{"formula": "tetragonal germanium dioxide", "xc": "r2SCAN meta-GGA", "elastic constant C33 [GPa]": 577.5, "elastic constant C44 [GPa]": 159.1, "Poisson's ratio (Hill average)": 0.252, "longitudinal speed of sound in a polycrystal [km/s]": 8.592, "transverse speed of sound in a polycrystal [km/s]": 4.951, "elastic Debye temperature [K]": 777.0, "expt.": "C33 599.4 GPa (single crystal, ultrasonics), C44 161.5 GPa (single crystal, ultrasonics), Poisson's ratio 0.256 (rutile, 293 K, Hill average of single-crystal elastic constants, ultrasonic pulse), longitudinal speed of sound 8.56 km/s (rutile, 293 K, Hill average of single-crystal elastic constants, ultrasonic pulse), transverse speed of sound 4.902 km/s (rutile, 293 K, Hill average of single-crystal elastic constants, ultrasonic pulse), Debye temperature 870 K (tetragonal)"}
{"formula": "trigonal PbSn2S3", "sg": "P-3m1", "case": "lattice fixed to that of PbSn2Se3", "xc": "HSE06 hybrid DFT", "computed smallest direct gap [eV]": 0.521}
{"formula": "tetragonal CaLaIr4As4", "sg": "P4/mmm", "case": "biaxial ε_∥ = +3%, (001) plane", "xc": "HSE06 hybrid DFT", "density of states within about 0.2 eV of the Fermi level [states/eV per atom]": 0.356}
{"formula": "tetragonal Ti8Ir3Cu5", "sg": "P4mm", "case": "lattice fixed to that of Ti8Co3Cu5", "xc": "r2SCAN meta-GGA", "density of states within about 0.4 eV of the Fermi level [states/eV per atom]": 0.767}
{"formula": "TaSTe", "sg": "F-43m", "case": "on the lattice of HfSTe", "xc": "vdW-DF-cx", "density of states within about 0.4 eV of the Fermi level [states/eV per atom]": 0.664}
{"formula": "orthorhombic In3BAs2Sb2", "sg": "Pmm2", "xc": "DFT (PBEsol)", "volume [Å³/atom]": 26.9}
{"formula": "triclinic C8H6F3NO", "sg": "P-1", "xc": "HSE06+D3(BJ)", "computed band gap [eV]": 4.74}
{"formula": "orthorhombic CaAu5Si2", "sg": "Immm", "case": "uniaxial strain ∥ [010]: +0.5%", "xc": "r2SCAN meta-GGA", "volume [Å³/atom]": 19.1}
{"formula": "ScPt5Pb2", "sg": "I4/mmm", "xc": "DFT (PBEsol)", "computed band gap [eV]": 0.00}
{"formula": "Mn3Pt", "sg": "P-4m2", "xc": "DFT-LDA", "net moment [μB/atom]": 0.00}
{"formula": "trigonal carbon ditelluride", "sg": "P-3m1", "xc": "rSCAN", "remark": "doubtful: it includes the strain energy of another functional's geometry", "energy relative to the Pa-3 structure [meV/atom]": 328.8}
{"formula": "tetragonal Pt3HgIn2", "sg": "P4/mmm", "case": "biaxial ε_∥ = +1.5%, (001) plane", "xc": "PET-OMAD-S (machine-learned potential)", "energy relative to the unstrained cell [meV/atom]": 0.846, "mean in-plane stress, positive in tension [GPa]": 0.426}
{"formula": "orthorhombic AgBiF4", "sg": "Pmn21", "xc": "PET-MAD-S 1.6 (machine-learned potential)", "energy of formation [eV/atom]": -2.15}
{"formula": "Sb2S3", "sg": "R-3c", "xc": "MACE-MPA-0 (machine-learned potential)", "remark": "doubtful: it relaxed to a cell whose proportions differ from the given one's by over 8%", "volume [Å³/atom]": 28.5, "expt.": "Sb2S3 (Pnma): volume 24.38 Å³/atom (293 K, diffraction)"}
{"formula": "monoclinic Ba2SnSe2S2", "sg": "P21/m", "xc": "evGW0@PBEsol", "computed band gap [eV]": 3.19}
{"formula": "B2 TiRu", "sg": "Pm-3m", "case": "+1.5% uniaxial strain along [111]", "xc": "MACE-MPA-0 (machine-learned potential)", "energy relative to the unstrained cell [meV/atom]": 2.137, "uniaxial stress, positive in tension [GPa]": 3.084}
{"formula": "tetragonal Fe4IrGa5", "sg": "P4/mmm", "case": "lattice fixed to that of Fe4IrAl5", "xc": "r2SCAN meta-GGA", "density of states within about 0.2 eV of the Fermi level [states/eV per atom]": 0.776, "spin polarisation near the Fermi level [%]": -57.91, "largest spin moment on one atom [μB]": 2.157}
{"formula": "zinc-blende beryllium sulfide", "sg": "F-43m", "xc": "PBEsol+D3(BJ)", "mean electron mass [m_e]": 0.35}
{"formula": "tetragonal La2PO2", "sg": "I4/mmm", "xc": "DFT (PBEsol)", "volume [Å³/atom]": 20.1}
{"formula": "rhombohedral Mg3Al2O6", "sg": "R3m", "xc": "DFT (PBEsol)", "energy of formation [eV/atom]": -2.84}
{"formula": "tetragonal ScAu2O4", "sg": "I41/a", "xc": "r2SCAN meta-GGA", "density [g/cm³]": 10.03, "mean distance to the nearest neighbour [Å]": 2.104, "lattice constant a [Å]": 5.820, "lattice constant c [Å]": 9.831, "mean distance from the Au site to its 4 nearest neighbours [Å]": 2.093}
{"formula": "Sn3GeSe4", "sg": "R3m", "case": "+1% uniaxial strain along [0001]", "xc": "PET-MAD-S 1.6 (machine-learned potential)", "volume [Å³/atom]": 28.5}
{"formula": "MgZrNi2", "sg": "P42/mmc", "xc": "AM05", "remark": "doubtful: it includes the strain energy of another functional's geometry", "energy of formation [eV/atom]": -0.20}
{"formula": "hexagonal silicon ditelluride", "sg": "P63/mmc", "xc": "HISS", "remark": "doubtful", "density of states within about 0.2 eV of the Fermi level [states/eV per atom]": 0.481}
{"formula": "tetragonal Sr2Cu2CoO2Se2", "sg": "I4/mmm", "xc": "DFT (PBEsol)", "energy of formation [eV/atom]": -1.34}
{"formula": "orthorhombic W3MoS8", "sg": "Imm2", "case": "ε_biax = -3% in the (010) plane, all other strains zero", "xc": "rev-vdW-DF2", "hole mass (harmonic mean over directions) [m_e]": 0.839, "energy relative to the unstrained cell [meV/atom]": 32.20, "mean in-plane stress, positive in tension [GPa]": -9.967}
{"formula": "orthorhombic Zr3AlN", "sg": "Cmcm", "case": "uniaxial strain ∥ [001]: +3%", "xc": "HSEsol", "computed band gap [eV]": 0.00}
{"formula": "V6CO2", "sg": "P-31m", "xc": "DFT (PBEsol)", "lowest optical phonon at the zone centre (negative if imaginary) [cm⁻¹]": 166.7}
{"formula": "FeNi2Ga", "sg": "P4/mmm", "xc": "PBEsol+SOC", "net moment [μB/atom]": 0.76, "expt.": "FeNi2Ga (orthorhombic martensite): saturation moment per atom 0.792 μB (5 K)"}
{"formula": "rhombohedral La2SnCl2", "sg": "R-3m", "xc": "optPBE-vdW", "energy of formation [eV/atom]": -1.77}
{"formula": "orthorhombic cadmium metavanadate", "sg": "Amm2", "xc": "DFT (PBEsol)", "mean electron mass [m_e]": 1.44}
{"formula": "tetragonal Ba5Hf4O13", "sg": "I4/mmm", "case": "uniaxial strain ∥ [001]: +1%", "xc": "HSE06 hybrid DFT", "computed smallest direct gap [eV]": 5.354}